Calculated properties

| Crystal | Space group | Case | Theory | Calculated band gap [eV] | experiment |
|---|---|---|---|---|---|
| ordered LaTe<sub>0.5</sub>Se<sub>0.25</sub>S<sub>0.25</sub> | P2/m, No. 10 | - | DFT-HSE06 | 0.00 | - |
| Heusler Ni<sub>2</sub>MgSb | - | - | PBEsol+DMFT | 0.00 | - |
| ordered Hg<sub>0.8</sub>Zn<sub>0.2</sub>Se<sub>0.8</sub>Te<sub>0.2</sub> | Imm2, No. 44 | (100) surface, 8.6 Å film | DFT-HSE06 | 1.38 | - |
| Ag3PTe4 | Pmn21 | (100) surface, 8.6 Å film | HSE03 | 1.44 | - |
| ZnSn4 | Ccce | (001) surface, 9.8 Å film | DFT-HSE06 | 0.00 | - |
| AgP<sub>2</sub>F<sub>12</sub> | P-1, No. 2 | - | r²SCAN+D3(BJ) | 0.00 | - |
| BiAu<sub>2</sub>Pd<sub>2</sub> | - | film with its surfaces parallel to the (100) planes, about 14 Å thick (on the ordered crystal's own axes) | DFT-PBEsol | 0.00 | - |
| Ga<sub>4</sub>N<sub>3</sub>P | - | film with its surfaces parallel to the (11-20) planes, about 8 Å thick (on the ordered crystal's own axes) | DFT-HSE06 | 1.27 | - |
| ordered WSe<sub>0.5</sub>Te<sub>1.5</sub> | Pmc2<sub>1</sub>, No. 26 | ultrathin sheet, 3 layers | TASK | 0.70 | - |
| Al<sub>2</sub>Mo<sub>2</sub>Ti | P4/mbm, No. 127 | (100) surface, 6.7 Å film | r²SCAN+SOC | 0.00 | - |
| magnesium metagermanate | P2<sub>1</sub>/m, No. 11 | ultrathin sheet, 2 layers | rev-vdW-DF2 | 3.24 | bulk MgGeO3 (Pbca): optical gap 5.68 eV (polycrystal, 295 K, diffuse reflectance) |
| InZnAu<sub>4</sub>Sr | I-4m2, No. 119 | - | HISS | 0.00 | - |
| AuNiPd<sub>2</sub> | R-3m, No. 166 | (11-20) surface, 5.5 Å film | r²SCAN+rVV10 | 0.00 | - |
| Cd<sub>6</sub>S<sub>5</sub>Te | C2, No. 5 | (100) surface, 6.3 Å film | WC | 1.66 | - |
| V2Ru3Ge2 | R3m | (11-20) surface, 4.1 Å film | DFT-HSE06 | 0.00 | - |
| BiSrLi | P4/nmm, No. 129 | (100) surface, 12.0 Å film | DFT-HSE06 | 0.71 | - |
| Hf<sub>2</sub>CSe | P6<sub>3</sub>/mmc, No. 194 | - | HSEsol | 0.00 | - |
| ZnTi<sub>2</sub>Zr<sub>3</sub> | P4/mmm, No. 123 | (110) surface, 6.4 Å film | DFT-PBEsol | 0.00 | - |
| MgBa | P4/mmm, No. 123 | (101) surface, 12.1 Å film | DFT-HSE06 | 0.00 | - |
| Ga<sub>2</sub>PdBa<sub>2</sub> | C2/m, No. 12 | - | DFT-HSE06 | 0.00 | - |
| TiMgLi<sub>2</sub>O<sub>4</sub> | I-4m2, No. 119 | (100) surface, 6.0 Å film | HSEsol | 3.55 | - |
| InAgGa2S4 | I4/m | - | DFT-HSE06 | 0.85 | - |
| Y3Au2Zn | - | (110) film, about 13 Å thick, with Li for the outermost Au | DFT-HSE06 | 0.00 | - |
| NiAlPb | F-43m | - | DFT-PBEsol | 0.00 | - |